## MAX-phase GaMo₂C, Li_Mo center, site fraction 1/16
r2SCAN results
unit cell dimension a: 3.046 Å
unit-cell edge length c: 13.13 Å
average distance from the dopant site to its 3 nearest neighbors: 2.108 Å
relative variation of the volume per atom: -0.638 %

## TaYGe [P4/nmm, #129], Ga_Ge center, site fraction 1/8
r2SCAN results
unit cell dimension a: 4.036 Å
unit-cell edge length c: 7.798 Å
average distance from the dopant site to its 9 nearest neighbors: 2.909 Å
relative variation of the volume per atom: 0.436 %

## ZnRuSr₂O₆ [I4/m, #87]
r2SCAN results
unit cell dimension a: 5.521 Å
unit-cell edge length c: 8.013 Å

## Li2TiN2 [P-3m1]
HSE06 results
unit cell dimension a: 3.049 Å
unit-cell edge length c: 5.363 Å
density: 3.451 g/cm³
mean nearest-neighbour (NN) spacing: 1.985 Å
shortest interatomic distance: 1.958 Å

## PtSSe, sheet
r2SCAN results
unit cell dimension a: 3.620 Å
vertical distance between the top and bottom atoms: 2.562 Å

## PbCaTe₂ [P4/mmm, #123]
r2SCAN results
unit cell dimension a: 4.579 Å
unit-cell edge length c: 6.474 Å
density: 6.147 g/cm³
mean nearest-neighbour (NN) spacing: 3.237 Å
mean interatomic distance between tellurium and its 6 nearest neighbouring atoms: 3.238 Å

## Au₂InSb [P6̄m2, #187]
r2SCAN results
unit cell dimension a: 4.349 Å
unit-cell edge length c: 5.592 Å
density: 11.43 g/cm³
mean nearest-neighbour (NN) spacing: 2.824 Å
shortest interatomic distance: 2.775 Å

## TiHfMg₂N₄ [P2/m, #10], Zr_Hf center, site fraction 1/4
r2SCAN results
unit cell dimension a: 5.355 Å
unit-cell edge length b: 3.104 Å
unit-cell edge length c: 5.365 Å
average distance from the dopant site to its 6 nearest neighbors: 2.184 Å
relative variation of the volume per atom: 0.391 %

## InAg₆Sb [P4/mmm, #123], Au_Ag center (next to 8 Ag, 2 In and 2 Sb), site fraction 1/24
r2SCAN results
unit cell dimension a: 4.182 Å
unit-cell edge length c: 8.629 Å
average distance from the dopant site to its 12 nearest neighbors: 2.992 Å
relative variation of the volume per atom: -0.008 %

## TaCu₃S₃Te [R3m, #160]
r2SCAN results
unit cell dimension a: 8.072 Å
unit-cell edge length c: 9.370 Å

## SrCuAl2 [R-3m], Ca substituting for Sr, 1 in 8
PBEsol results
unit cell dimension a: 4.218 Å
unit-cell edge length c: 17.24 Å
average distance from the dopant site to its 20 nearest neighbors: 3.726 Å
relative variation of the volume per atom: -0.996 %

## chalcopyrite zinc tin nitride, As_N center, site fraction 1/16
r2SCAN results
unit cell dimension a: 4.822 Å
unit-cell edge length c: 9.662 Å
average distance from the dopant site to its 4 nearest neighbors: 2.388 Å
relative variation of the volume per atom: 4.196 %

## Al₂InSc₃N₆ [Pm, #6], Pb_Sc center (site 2 of 3), site fraction 1/12
r2SCAN results
unit cell dimension a: 5.398 Å
unit-cell edge length b: 3.119 Å
unit-cell edge length c: 7.676 Å
average distance from the dopant site to its 6 nearest neighbors: 2.393 Å
relative variation of the volume per atom: 1.863 %

## GaPt₅Mg [P4/mmm, #123], Al_Ga center, site fraction 1/4
r2SCAN results
unit cell dimension a: 3.919 Å
unit-cell edge length c: 7.234 Å
average distance from the dopant site to its 8 nearest neighbors: 2.525 Å
relative variation of the volume per atom: -0.186 %

## Mg2Cd5HgTe8 [Cm], Sb substituting for Te (site 4 of 6), 12.5% Sb
r2SCAN results
unit cell dimension a: 15.83 Å
unit-cell edge length b: 9.204 Å
unit-cell edge length c: 8.068 Å
average distance from the dopant site to its 4 nearest neighbors: 2.777 Å
relative variation of the volume per atom: -0.391 %

## YSeO₃F [P2₁/c, #14]
HSE06 results
unit cell dimension a: 6.584 Å
unit-cell edge length b: 6.960 Å
unit-cell edge length c: 7.223 Å
density: 4.766 g/cm³
mean nearest-neighbour (NN) spacing: 1.861 Å
conventional unit cell angle β: 98.54 deg
expt.: a = 6.577, b = 6.897, c = 7.173 Å (on the paper's own axes)

## ordered Sn₀.₆Si₀.₄ [Cm, #8], Al_Si center (next to 1 Si and 3 Sn), site fraction 1/12
r2SCAN results
unit cell dimension a: 7.473 Å
unit-cell edge length b: 21.81 Å
unit-cell edge length c: 4.273 Å
average distance from the dopant site to its 4 nearest neighbors: 2.601 Å
relative variation of the volume per atom: 0.543 %

## BaCa2Mg [C2/m]
r2SCAN results
unit cell dimension a: 8.229 Å
unit-cell edge length b: 8.233 Å
unit-cell edge length c: 10.85 Å

## ZnSr₂O₂I₂, S_O center in a sheet, site fraction 1/8
r2SCAN results
unit cell dimension a: 4.214 Å
vertical distance between the top and bottom atoms: 6.767 Å
average distance from the dopant site to its 2 nearest neighbors: 2.270 Å
relative change in area per atom: 4.301 %

## Ta3Mo2 [R-3m], Ti substituting for Ta (next to 7 Mo and 7 Ta), 1 in 21
r2SCAN results
unit cell dimension a: 4.529 Å
unit-cell edge length c: 14.26 Å
average distance from the dopant site to its 14 nearest neighbors: 2.984 Å
relative variation of the volume per atom: -0.224 %

## Sn₂InAg₇Au₂ [Amm2, #38]
r2SCAN results
unit cell dimension a: 9.457 Å
unit-cell edge length b: 3.046 Å
unit-cell edge length c: 16.03 Å

## AgCuHgGeTe4 [I-4]
r2SCAN results
unit cell dimension a: 6.333 Å
unit-cell edge length c: 12.14 Å

## CoFe₆Ge [R3̄m, #166], Al_Fe center (next to 3 Co, 10 Fe and 1 Ge), site fraction 1/24
r2SCAN results
unit cell dimension a: 4.056 Å
unit-cell edge length c: 20.02 Å
average distance from the dopant site to its 14 nearest neighbors: 2.662 Å
relative variation of the volume per atom: 0.401 %

## Nb3Ir [Pm-3n], Pt substituting for Ir, 25% Pt
r2SCAN results
unit cell dimension a: 5.155 Å
average distance from the dopant site to its 12 nearest neighbors: 2.899 Å
relative variation of the volume per atom: 0.387 %

## AgScSrSeTe₂ [Cmcm, #63]
HSE06 results
unit cell dimension a: 4.293 Å
unit-cell edge length b: 14.31 Å
unit-cell edge length c: 10.68 Å
density: 5.820 g/cm³
mean nearest-neighbour (NN) spacing: 2.796 Å
shortest interatomic distance: 2.621 Å

## bcc Fe [Im-3m], Ta substituting for Fe, 12.5% Ta
PBEsol results
unit cell dimension a: 2.859 Å
average distance from the dopant site to its 8 nearest neighbors: 2.476 Å
relative variation of the volume per atom: 7.889 %

## Ni₃Ru₄Mo [Pmm2, #25], Mn_Ru center (next to 4 Mo, 4 Ni and 4 Ru), site fraction 1/16
PBEsol results
unit cell dimension a: 2.669 Å
unit-cell edge length b: 8.326 Å
unit-cell edge length c: 4.491 Å
average distance from the dopant site to its 12 nearest neighbors: 2.586 Å
relative variation of the volume per atom: -0.697 %

## GaNi₄Sc₂Ge₃ [P4̄m2, #115]
r2SCAN results
unit cell dimension a: 3.865 Å
unit-cell edge length c: 9.857 Å

## Sn₂V₂S₃Se₅ [Cm, #8]
rVV10 results
unit cell dimension a: 13.34 Å
unit-cell edge length b: 3.580 Å
unit-cell edge length c: 12.83 Å
density: 5.099 g/cm³
mean nearest-neighbour (NN) spacing: 2.537 Å
conventional unit cell angle β: 118.0 deg

## Ca2AuGa [Fm-3m]
r2SCAN results
unit cell dimension a: 7.251 Å

## Fe8Sn [I4/mmm]
PBEsol results
unit cell dimension a: 7.523 Å
unit-cell edge length c: 3.563 Å
density: 9.311 g/cm³
mean nearest-neighbour (NN) spacing: 2.299 Å
shortest interatomic distance: 2.228 Å

## Ru₆Mo [C2/m, #12]
r2SCAN results
unit cell dimension a: 8.543 Å
unit-cell edge length b: 3.802 Å
unit-cell edge length c: 6.027 Å
density: 12.04 g/cm³
mean nearest-neighbour (NN) spacing: 2.671 Å
conventional unit cell angle β: 98.09 deg